Simulation summary

Formula; Space group; Case; expt.; Method; Remark; Result
MoTeO6; P-1; Cu interstitial; -; r²SCAN; may include the filling of a band; binding energy of one added Cu atom -0.41 eV
Ac2TeSe; I41/amd; -; -; r²SCAN+rVV10; -; "shear modulus 24 GPa; Young's modulus 65 GPa"
cubic antiperovskite Ca3SbN; -; non-spin-polarized; Ca3SbN (Pm-3m): volume = 22.87 Å³/atom (diffraction); r²SCAN; -; volume 22.8 Å³/atom
TaWN2; R-3m; -; -; r²SCAN; -; energy of formation -0.70 eV/atom
Hf2Zr2Si7P; C2/m; -; -; r²SCAN; -; energy of formation -0.63 eV/atom
CaBi4O9; P2/c; -; -; r²SCAN+rVV10; -; net moment 0.00 μB/atom
NbP; P63/mmc; (10-12) facet; -; r²SCAN; -; surface energy 1.11 J/m2
LuY3Cu4Mg12S20; Pmm2; -; -; r²SCAN; -; net moment 0.00 μB/atom
AgCuZnGeS4; I-4; (110) facet; -; r²SCAN; -; surface energy 0.63 J/m2
Hf3GeO8; I-42m; -; -; r²SCAN; -; "electronic permittivity 4.53; lowest optical vibration at Γ 92 cm⁻¹; highest vibration at Γ, with the longitudinal shift 788 cm⁻¹"
Ba7Ru8O32; P-4; -; -; r²SCAN; -; "density 4.74 g/cm³; energy above competing phases 28 meV/atom; cohesive energy 4.99 eV/atom; states at Fermi level 0.19 per eV per atom"
Ba7Bi2Te4; P1; -; -; r²SCAN+rVV10; -; net moment 0.00 μB/atom
KAcSiO4; Pnma; -; -; r²SCAN; -; calculated band gap 5.47 eV
Ba3(BO3)P; P63/mmc; -; -; HSE; -; "calculated least direct gap 2.52 eV; calculated band gap with spin-orbit coupling 2.27 eV"
K2Cd3Te4; P-3m1; (0001) facet; -; r²SCAN+rVV10; -; surface energy 0.40 J/m2
LiSr3AlSb2Se2; P21/c; -; -; r²SCAN; -; "density 4.39 g/cm³; energy above competing phases -4 meV/atom; cohesive energy 3.81 eV/atom"